{"formula": "Zn₄Ga₆AlIn₅ intermetallic", "sg": "C2/m, #12", "xc": "DFT (r2SCAN)", "volume [Å³ per atom]": 19.5}
{"formula": "ZrTi₃Cu₂Au₆ intermetallic", "sg": "I4mm, #107", "xc": "DFT (r2SCAN)", "volume [Å³ per atom]": 16.6}
{"formula": "ZrTaW4", "sg": "P63mc", "xc": "EAM (force field)", "volume [Å³ per atom]": 18.1}
{"formula": "manganese copper telluride (MnCu₃Te₄)", "sg": "P4̄3m, #215", "xc": "DFT-PBEsol", "volume [Å³ per atom]": 23.7}
{"formula": "vanadium selenide (V₂Se₃)", "sg": "Cm, #8", "xc": "DFT-PBEsol", "volume [Å³ per atom]": 17.8}
{"formula": "Ra₂GeO₄", "sg": "I4/mmm, #139", "xc": "PET-MAD-S 1.6 (machine-learned potential)", "volume [Å³ per atom]": 16.0}
{"formula": "Ti₂CoIr₃ intermetallic", "sg": "R3̄m, #166", "xc": "DFT (r2SCAN)", "volume [Å³ per atom]": 14.8}
{"formula": "magnesium lanthanum rhodium silicide (MgLaRhSi₂)", "sg": "F222, #22", "xc": "MS-PBEl", "volume [Å³ per atom]": 18.8}
{"formula": "HgS", "sg": "P42/mnm", "expt.": "HgS (F-43m): volume 25.05 Å³/atom (diffraction)", "xc": "Stillinger-Weber (force field)", "volume [Å³ per atom]": 27.1}
{"formula": "Zn7Al", "sg": "I4/mmm", "xc": "DFT (r2SCAN)", "volume [Å³ per atom]": 14.6}
{"formula": "PS₂", "sg": "P3̄m1, #164", "xc": "rev-vdW-DF2", "volume [Å³ per atom]": 17.9}
{"formula": "UCoSn intermetallic", "sg": "P6̄2m, #189", "xc": "DFT-PBEsol", "volume [Å³ per atom]": 18.5}
{"formula": "Be₂GeSiAs₂P₂", "sg": "P1, #1", "xc": "SCAN0", "volume [Å³ per atom]": 17.8}
{"formula": "Sn₄C₂AsSe", "sg": "Amm2, #38", "xc": "DFT-PBEsol", "volume [Å³ per atom]": 18.4}
{"formula": "molybdenum cobalt silicide (MoCo₃Si₅)", "sg": "P3m1, #156", "xc": "MACE-MPA-0 (machine-learned potential)", "volume [Å³ per atom]": 13.5}
{"formula": "ScHfAg intermetallic", "sg": "Pnma, #62", "xc": "MACE-MPA-0 (machine-learned potential)", "volume [Å³ per atom]": 21.1}
{"formula": "Nb₆Ni₇ mu phase", "xc": "DFT-PBEsol", "volume [Å³ per atom]": 13.4}
{"formula": "Ca3PBr3", "sg": "Pm-3m", "xc": "DFT (LDA)", "volume [Å³ per atom]": 26.8}
{"formula": "silver cadmium thallium sulfide (AgCd₂TlS₄)", "sg": "I4̄2m, #121", "xc": "WC", "volume [Å³ per atom]": 25.3}
{"formula": "gold indium antimonide (Au₇In₆Sb₂)", "sg": "P3̄m1, #164", "xc": "DFT-PBEsol", "volume [Å³ per atom]": 22.6}
{"formula": "Cu₂HgGeTe₂S₂", "sg": "Fmm2, #42", "xc": "DFT-PBEsol", "volume [Å³ per atom]": 23.6}
{"formula": "Ag2Cu7", "sg": "C2/m", "xc": "EAM (force field)", "volume [Å³ per atom]": 13.1}
{"formula": "Tl2TcFCl5", "sg": "I4mm", "xc": "DFT (r2SCAN)", "volume [Å³ per atom]": 25.2}
{"formula": "strontium palladium indium silicide (SrPd₂InSi)", "sg": "P4/nmm, #129", "xc": "optB88-vdW", "volume [Å³ per atom]": 21.2}
{"formula": "HfZrVTe₂Se₄", "sg": "P1, #1", "xc": "r2SCAN+D3(BJ)", "volume [Å³ per atom]": 25.7}
{"formula": "Ti2NbRh3", "sg": "P4/mmm", "xc": "PET-MAD-S 1.6 (machine-learned potential)", "volume [Å³ per atom]": 15.1}
{"formula": "gold oxide (AuO)", "sg": "P2₁/c, #14", "xc": "r2SCAN+D3(BJ)", "volume [Å³ per atom]": 14.5}
{"formula": "Mo₂Rh₄CoNi intermetallic", "sg": "Ima2, #46", "xc": "MACE-MPA-0 (machine-learned potential)", "volume [Å³ per atom]": 13.6}
{"formula": "Y2FeCo3", "sg": "P63/mmc", "xc": "SevenNet-l3i5 (machine-learned potential)", "volume [Å³ per atom]": 15.8}
{"formula": "AgCu₉ intermetallic", "sg": "P4/mmm, #123", "xc": "EAM (force field)", "volume [Å³ per atom]": 12.4}
{"formula": "Ti₂V₂Ir intermetallic", "sg": "I4/mmm, #139", "xc": "DFT-PBEsol", "volume [Å³ per atom]": 14.1}
{"formula": "BaAl2O4", "sg": "C2", "expt.": "BaAl2O4 (P6322): volume 14.88 Å³/atom (diffraction)", "xc": "DFT-PBEsol", "volume [Å³ per atom]": 14.8}